Simulation summary

According to MACE-MPA-0 (machine-learned potential), tetragonal Mn2Fe3Ni5 (P4/mmm, no. 123) (remark: without LO-TO splitting) has a highest Γ-point phonon frequency of 254 cm-1.
At the GGA-PBEsol level, CsCuF6 (R-3) shows a volume of 16.3 A^3/atom.
At the GGA-PBEsol level, InCuO (Cmme) (at 7.5 GPa) shows a near-Fermi-level density of states (DOS, window half-width ≈ 0.2 eV) of 0.146 states/eV per atom.
According to PBEsol+D3, triclinic C12H18Cd2Cl4N6Te2 (P-1, no. 2) has a hole eff. mass (directional harmonic avg.) of 1.569 m_e.
According to HSE, tetragonal Ta2Ir (I4/mmm, no. 139) (+1% strain applied along the [001] axis) has a theoretical band gap Eg of 0.00 eV.
According to DFT-LDA, rhombohedral CsRhS2 (R-3m, no. 166) has a CBM effective mass of 0.35 m_e.
According to BEEF-vdW, monoclinic Pt5NiSi6 (C2/m, no. 12) (at the lattice parameters of Co5NiSi6) has a near-Fermi-level density of states (DOS, window half-width ≈ 0.4 eV) of 0.234 states/eV per atom.
According to DFT-LDA, tetragonal Ti4CoGa3 (P4/mmm, no. 123) has a near-Fermi-level density of states (DOS, window half-width ≈ 0.2 eV) of 0.885 states/eV per atom.
According to r2SCAN+D3(BJ), trigonal ordered TlGaSe1.75Te0.25 (P3m1, no. 156) has a mass per unit volume of 6.544 g/cm3, a mean nearest-neighbour (NN) spacing of 2.600 Å, an a-axis lattice constant of 3.969 Å and a ⟨dNN⟩ (Tl site, 4-fold coordination) of 2.670 Å.
At the GGA-PBEsol level, tetragonal LuScCu2O2Se2 (P4mm, no. 99) (-4.5% [110] uniaxial strain, lateral dimensions fixed) shows a hole eff. mass (directional harmonic avg.) of 0.473 m_e, a median optical transition energy of 4.905 eV, an E(ε) − E(0) of 20.42 meV atom⁻¹ and a σ (uniaxial, tension positive) of -10.15 GPa.
According to r²SCAN, orthorhombic Cd3GeS3Te (Amm2, no. 38) (at the lattice parameters of Cd3SnS3Te) has a median optical transition energy of 3.463 eV.
At the GGA-PBEsol level, MgInVCl6 (P312) shows a total magnetic moment per atom of 0.22 μ_B/atom.
At the GGA-PBEsol level, trigonal AlB5N6 (P3m1, no. 156) (at 6 gigapascals) shows a static k value of 7.9.
According to PET-OMAD-S (machine-learned potential), tetragonal Zr4MoN4 (I4/m, no. 87) has a heat of formation of -1.63 eV/atom.
At the HSE level, orthorhombic ZrCoNiCu (Pmmm, no. 47) shows a volume of 13.0 A^3/atom.
According to PET-OMat-S (machine-learned potential), monoclinic Hf2PtGe (P21/m, no. 11) (biaxially strained by +1% in the (001) plane) has an E(ε) − E(0) of 1.228 meV atom⁻¹ and an avg. in-plane stress (+ = tension) of 1.447 GPa.
At the GGA-PBEsol level, tetragonal SrAuGa6 (P4/mmm, no. 123) shows a volume of 19.8 A^3/atom.
According to DFT-LDA, tetragonal La2Cr2CSi2 (I4/mmm, no. 139) has a near-Fermi-level density of states (DOS, window half-width ≈ 0.2 eV) of 0.906 states/eV per atom, a Voigt–Reuss–Hill shear modulus of 53.06 GPa, a Young's modulus (Voigt–Reuss–Hill average) of 126.2 GPa, an elastic stiffness c11 of 262.3 GPa, an elastic stiffness c12 of 48.24 GPa and an elastic stiffness c13 of 15.55 GPa.
In experiments on Mg2GeO4 (Fd-3m), the C44 is 126 GPa (spinel, single crystal, 298 K), the longitudinal speed of sound is 8.54 km/s (spinel, polycrystal) and the transverse speed of sound is 4.9 km/s (spinel, polycrystal). At the r²SCAN level, cubic magnesium orthogermanate (Fd-3m, no. 227) shows an elastic stiffness c44 of 125.4 GPa, a Poisson's ratio νH in the Hill approximation of 0.249, a polycrystalline P-wave velocity of 8.645 km/s, an aggregate shear-wave velocity VS of 4.999 km/s and a Debye temperature from elastic constants of 766.9 K.
When unstrained Nb2Se3 (P21/m) is measured, the volume is 20.02 Å³/atom (diffraction). At the r²SCAN level, monoclinic Nb2Se3 (P21/m, no. 11) (biaxially strained by +2.4% in the (100) plane) shows a volume of 21.3 A^3/atom.
According to r2SCAN50, monoclinic Hf3PtS2Se6 (P2/m, no. 10) has a theoretical minimum direct energy gap of 3.151 eV.
According to GGA-PBEsol, rhombohedral ordered Na0.5Li0.5GeCl3 (R3, no. 146) has a mass per unit volume of 2.549 g/cm3, a mean nearest-neighbour (NN) spacing of 2.456 Å, an a-axis lattice constant of 6.825 Å and a mean distance between the Ge site and its first-shell neighbors of 2.622 Å.
At the AM05 level, tetragonal YCuSi (P4/nmm, no. 129) (at 6 gigapascals) shows a near-Fermi-level density of states (DOS, window half-width ≈ 0.2 eV) of 0.412 states/eV per atom.
According to WC, Mn2FeSi (F-43m) (remark: doubtful) has a near-Fermi-level density of states (DOS, window half-width ≈ 0.2 eV) of 0.386 states/eV per atom, an average Fermi velocity of 1.568 10⁵ m/s, a degree of spin polarisation around EF of 61.38 % and a maximum local spin moment of 2.203 μB.